Calculated properties

BaSrHfSnO6 [I-4] by SevenNet-l3i5 (machine-learned potential) (remark: without LO-TO splitting) => highest optical phonon frequency at Γ 766 cm^-1
indium aluminum gallium oxide (In3Al2GaO9) [P-3m1] by MACE-MPA-0 (machine-learned potential) (remark: without LO-TO splitting) => highest optical phonon frequency at Γ 791 cm^-1
hafnium zirconium oxide (HfZrO4) [R-3m] by MACE-MPA-0 (machine-learned potential) (remark: without LO-TO splitting) => highest optical phonon frequency at Γ 574 cm^-1
RbSn2As3O12 [R-3] by MACE-MPA-0 (machine-learned potential) (remark: without LO-TO splitting) => highest optical phonon frequency at Γ 915 cm^-1
scandium aluminum gallium nitride (Sc3AlGaN5) [Imm2] by DFT-r2SCAN (remark: without LO-TO splitting) => highest optical phonon frequency at Γ 701 cm^-1
In3GaPAs3 [Pmm2] by WC (remark: without LO-TO splitting) => highest optical phonon frequency at Γ 315 cm^-1
β-Ge3N4 [P63/m] by PET-MAD-S 1.6 (machine-learned potential) (remark: without LO-TO splitting) => highest optical phonon frequency at Γ 900 cm^-1 [lab value: Ge3N4 (Fd-3m): highest zone-centre phonon 856 cm⁻¹ (powder, Raman spectroscopy)]
GaBAsSb [Pmm2] by MACE-MPA-0 (machine-learned potential) (remark: doubtful: it relaxed to a cell whose proportions differ from the given one's by over 8%; without LO-TO splitting) => highest optical phonon frequency at Γ 407 cm^-1
Hg2SeTe [R3m] by DFT-PBE (remark: without LO-TO splitting) => highest optical phonon frequency at Γ 148 cm^-1
titanium tin oxide (TiSn3O8) [Immm] by DFT-PBE (remark: without LO-TO splitting) => highest optical phonon frequency at Γ 718 cm^-1
SnGeS2 [P4/nmm] by rev-vdW-DF2 (remark: without LO-TO splitting) => highest optical phonon frequency at Γ 242 cm^-1
WSe3 [P-1] by PET-OMAD-S (machine-learned potential) (remark: without LO-TO splitting) => highest optical phonon frequency at Γ 285 cm^-1